Task: estimate the DD-r2SCANH result for Al5InP5Sb [No. 8].
Answer: computed minimum direct band gap 1.621 eV

Q: What does mBJ give for PbSr2Ba2GeS8 [No. 6]?
A: The computed minimum direct band gap is 2.090 eV.

Task: estimate the LC-ωPBE result for VTaBi2O8 [No. 13].
Answer: computed minimum direct band gap 8.989 eV

Task: estimate the HSE result for scheelite-type LuVO4 [I41/a] (+1% uniaxial strain along [110]).
Answer: computed minimum direct band gap 4.088 eV and median photon energy of the optical transitions 8.348 eV
When unstrained LuVO4 (I41/amd) is measured, the band gap is 3.87 eV (luminescence excitation spectra).

Q: What does r²SCAN give for TeOCl4 [I4/m] (on the lattice of WOCl4)?
A: The computed minimum direct band gap is 1.469 eV.

Task: estimate the SOGGA result for AgPrO3 [No. 167] (remark: doubtful: the run may have ended in a false, metastable or unconverged electronic or spin state).
Answer: computed minimum direct band gap 0.251 eV

Task: estimate the GW (G0W0 from HSE06) result for 1T-HfSe2 [P-3m1] (+2.25% shear strain between [11-20] and [1-100]).
Answer: computed minimum direct band gap 2.435 eV
In the lab, unstrained HfSe2 (1T, P-3m1) shows a smallest direct gap of 2.02 eV (reflectivity).

Task: estimate the N12-SX result for ScInS3 [Cmc21].
Answer: computed minimum direct band gap 2.836 eV and median photon energy of the optical transitions 6.265 eV

Q: What does HSE give for ZrSn4S10 [No. 164]?
A: The computed minimum direct band gap is 2.311 eV.

Task: estimate the B3PW91 result for TiAlLaO5 [No. 15].
Answer: computed minimum direct band gap 5.634 eV

Task: estimate the GGA-PBEsol result for CsLaO2 [R-3m].
Answer: computed minimum direct band gap 2.522 eV

Task: estimate the r²SCAN result for In3Sc4N7 [No. 139] (I4/mmm ordering, 38% unlike pairs).
Answer: computed minimum direct band gap 0.987 eV

Q: What does TPSSh give for Cd2Hg2STe3 [P3m1]?
A: The computed minimum direct band gap is 0.220 eV.

Task: estimate the GW (G0W0 from r2SCAN) result for Cr2HgO4 [No. 141] ((100) biaxial strain, ε = -1%).
Answer: computed minimum direct band gap 2.149 eV

Q: What does rSCAN give for TaAuBr6 [No. 148]?
A: The computed minimum direct band gap is 1.079 eV.

Q: What does HLE17 give for scheelite-type ZnSrF4?
A: The computed minimum direct band gap is 7.367 eV.

Q: What does M11 give for BaCaCdSb2 [Cmc21] (+1% uniaxial strain along [100])?
A: The computed minimum direct band gap is 5.383 eV.

Q: What does HSE give for YLa3Ca2O8 [No. 38]?
A: The computed minimum direct band gap is 3.979 eV and the median photon energy of the optical transitions is 8.996 eV.

Task: estimate the HSE result for In2B2Al3P7 [No. 160] (keeping the In2B2Al3As7 lattice).
Answer: computed minimum direct band gap 0.724 eV

Task: estimate the MS1 result for Lu2S3 [R-3m] (+2% biaxial strain in the (0001) plane, other dimensions held).
Answer: computed minimum direct band gap 3.093 eV

Task: estimate the HSE result for Ga3BAs4 [No. 8].
Answer: computed minimum direct band gap 1.141 eV

Q: What does GGA-PBEsol give for Ga3In3P5As [No. 156] (+1% uniaxial strain parallel to [1-100])?
A: The computed minimum direct band gap is 0.517 eV.

Task: estimate the TPSSh result for Au2CdPbS4 [Pmn21].
Answer: computed minimum direct band gap 0.940 eV

Task: estimate the GFN1-xTB (tight binding) result for MoSSe [Cm] (remark: doubtful: it relaxed to a cell whose proportions differ from the given one's by over 8%).
Answer: computed minimum direct band gap 1.301 eV

Task: estimate the HSE result for InAlB8P6Sb4 [No. 6] (+2% uniaxial strain parallel to [010]).
Answer: computed minimum direct band gap 0.913 eV, strain energy Es 4.165 meV/atom and uniaxial stress (tension positive) 4.126 GPa

Task: estimate the r²SCAN result for Ge3Bi2Te6 [No. 166] (+1.8% shear, axes [1-100] and [0001]).
Answer: computed minimum direct band gap 0.713 eV
In experiments on unstrained Ge3Bi2Te6 (R-3m), the band gap is 0.24 eV (0 K).

Task: estimate the DFT-LDA result for Al2B4N3As3 [No. 38].
Answer: computed minimum direct band gap 0.958 eV

Q: What does HSE06+D3(BJ) give for BiAlSiS [No. 156]?
A: The computed minimum direct band gap is 0.691 eV.

Task: estimate the WC result for InZnAsSe [No. 160] (remark: doubtful: the gap is so narrow that the bands may be crossed or inverted).
Answer: computed minimum direct band gap 0.040 eV

Q: What does vdW-DF-C09 give for PtSn2HfS8 [No. 156]?
A: The computed minimum direct band gap is 1.483 eV.

Task: estimate the GGA-PBEsol result for RbNa2AgO2 [I4/mmm].
Answer: computed minimum direct band gap 2.295 eV

Task: estimate the HSEsol result for Hg4BeTe5 [No. 82] ((001) biaxial strain, ε = +0.8%).
Answer: computed minimum direct band gap 0.506 eV